Calculated properties

| Compound | Space group | experiment | Theory | Result |
|---|---|---|---|---|
| rocksalt RbF | Fm3̄m | volume = 22.43 Å³/atom (diffraction) | r²SCAN | atomic volume 22.4 A^3/atom |
| Zr5As3P | P63/mcm | - | r²SCAN | total magnetic moment per atom 0.00 μB per atom |